BP (F-43m): calculated and measured properties

Band gap
- calculated, HSE06: 1.96 eV
- calculated, r2SCAN+rVV10: 1.37 eV
- calculated, dielectric-dependent hybrid r2SCAN: 2.01 eV
- measured: 2.0 eV (300 K)
- measured: 2.1 eV
- measured: 2.2 eV (powder, optical spectroscopy)